{"formula": "monoclinic CGeSi₂", "sg": "Cm", "case": "-1% uniaxial strain along [010]", "xc": "r²SCAN", "density of states within about 0.2 eV of the Fermi energy [states/eV per atom]": 0.110}
{"formula": "C36 TiCo2", "sg": "P63/mmc", "xc": "r²SCAN", "remark": "doubtful: it includes the strain energy of another functional's geometry", "formation energy from the elements [eV per atom]": -0.22}
{"formula": "rock-salt thallium iodide", "xc": "PBE+SOC", "mean atomic volume [Å^3/atom]": 44.7, "experimental value": "TlI (Pm-3m): volume = 36.99 Å³/atom (diffraction)"}
{"formula": "SnGeSeTe", "case": "sheet", "xc": "HSE06@PBE", "remark": "doubtful", "electron affinity χ [eV]": 3.18}
{"formula": "cubic AlMnRuTa", "sg": "F4̄3m", "case": "-1% biaxial strain in the (001) plane", "xc": "LDA", "mean atomic volume [Å^3/atom]": 13.3}
{"formula": "Sn5S4Se", "sg": "Immm", "xc": "HSE06@PBE", "remark": "doubtful: the step to a band edge, which was taken from another method's bands, may not hold here", "theoretical minimum direct energy gap [eV]": 0.268, "experimental value": "SnS0.8Se0.2 (alloy, orthorhombic, Pnma): smallest direct gap = 1.2 eV (film, UV-Vis transmission)"}
{"formula": "Cd2SeTe", "sg": "R-3m", "xc": "r²SCAN", "density of states within about 0.2 eV of the Fermi energy [states/eV per atom]": 0.217, "average Fermi velocity [10⁵ m/s]": 4.569}
{"formula": "tetragonal ordered Hf₀.₇₅Ti₀.₂₅O₂", "sg": "P4̄m2", "xc": "GGA-PBE", "mean atomic volume [Å^3/atom]": 11.0}
{"formula": "monoclinic Al₂Ga₂N₃Sb", "sg": "Pm", "case": "on the lattice of Ga2Al2N3As", "xc": "PBEsol+D3", "density of states within about 0.2 eV of the Fermi energy [states/eV per atom]": 0.130}
{"formula": "ScMn2Si2", "sg": "Pbcm", "xc": "GGA-PBE", "mean atomic volume [Å^3/atom]": 13.8}
{"formula": "trigonal Cu₂GaO₄Sc", "sg": "P3̄m1", "case": "+1.5% biaxial strain in the (0001) plane", "xc": "GGA-PBEsol", "effective mass of electrons [m₀]": 0.47}
{"formula": "tetragonal SnTe₂Zn", "sg": "P4mm", "xc": "rev-vdW-DF2", "theoretical VBM–CBM gap [eV]": 0.00}
{"formula": "tetragonal tin disulfide", "sg": "I4̄2d", "xc": "HSE", "theoretical VBM–CBM gap [eV]": 3.02, "experimental value": "SnS2 (berndtite, P-3m1): band gap = 2.1 eV"}
{"formula": "rhombohedral BiLi₂NbO₆", "sg": "R3", "xc": "AM05", "mean atomic volume [Å^3/atom]": 12.2}
{"formula": "TiNiAl", "sg": "Amm2", "case": "+3% uniaxial strain along [010]", "xc": "PET-OMat-S (machine-learned potential)", "strain energy per atom [meV per atom]": 7.584, "uniaxial normal stress (compression negative) [GPa]": 5.612}
{"formula": "Zr2Mo5CrN8", "sg": "P2/m", "case": "+3.6% biaxial strain in the (001) plane, other dimensions held", "xc": "GGA-PBEsol", "density of states within about 0.4 eV of the Fermi energy [states/eV per atom]": 0.486, "spin polarization P close to the Fermi level [%]": 1.13, "mean in-plane stress (negative in compression) [GPa]": 20.43}
{"formula": "In4As3P", "sg": "P-43m", "xc": "PW91", "mean atomic volume [Å^3/atom]": 28.6}
{"formula": "rhombohedral GeSi₆", "sg": "R3m", "case": "+1% biaxial strain in the (0001) plane", "xc": "LDA", "effective mass of electrons [m₀]": 0.27}
{"formula": "tetragonal perovskite potassium niobate", "case": "+2.25% biaxial strain in the (001) plane, other dimensions held", "xc": "LDA", "lowest zone-centre optic mode frequency (negative when imaginary) [cm-1]": -230.8, "mean electronic dielectric constant ε∞": 6.202, "directionally averaged long-wavelength refractive index": 2.490, "refractive index difference ne − no": -0.144, "experimental value": "unstrained KNbO3 (Amm2): electronic permittivity = 4.5 (single crystal, at 1060 nm, square of refractive index at 1.06 um), refractive index = 2.23; unstrained KNbO3 (orthorhombic, Amm2): size of the birefringence = 0.1789 (single crystal, at 532 nm)"}
{"formula": "FeNiC2O6", "sg": "R-3", "xc": "GGA-PBE", "remark": "not the ground state", "mean atomic volume [Å^3/atom]": 9.6}
{"formula": "tetragonal Mn₂OSe", "sg": "I4̄m2", "xc": "LDA", "remark": "not the ground state", "formation energy from the elements [eV per atom]": -0.60}
{"formula": "K2PtC2", "sg": "P-3m1", "case": "+3.6% shear strain between [11-20] and [1-100]", "xc": "SCAN", "remark": "doubtful", "effective mass of electrons [m₀]": 0.22}
{"formula": "rhombohedral ordered Si₀.₅Ge₀.₅", "sg": "R3̄m", "xc": "AM05", "C33 [GPa]": 170.9, "C44 [GPa]": 50.34}
{"formula": "monoclinic H₄KN₂Rb", "sg": "Pm", "xc": "PBE+D3(BJ)", "remark": "doubtful", "hole effective mass (harmonic mean over directions) [m₀]": 1.518}